DFT results

Task: estimate the r²SCAN result for ZrTaNb₂N₄ (P6̄m2) (+3% uniaxial strain along [0001], other dimensions held).
Answer: ⟨d_NN⟩ 2.232 Å, distance from tantalum to the closest atom in its first coordination shell 2.241 Å and maximum distance from Ta to its first-shell neighbors 2.241 Å

Task: estimate the HSE result for Ba₂PbO₄ (I4/mmm) (on the lattice of Ba2SnO4).
Answer: theoretical energy gap 2.40 eV
In experiments on unstrained Ba2PbO4 (tetragonal, I4/mmm), the band gap is 1.7 eV (powder).